C5H8O5 (C2): theory against experiment

Volume
- calculated, r2SCAN+rVV10: 8.66 Å³/atom
- expt.: 9.06 Å³/atom (173 K, diffraction)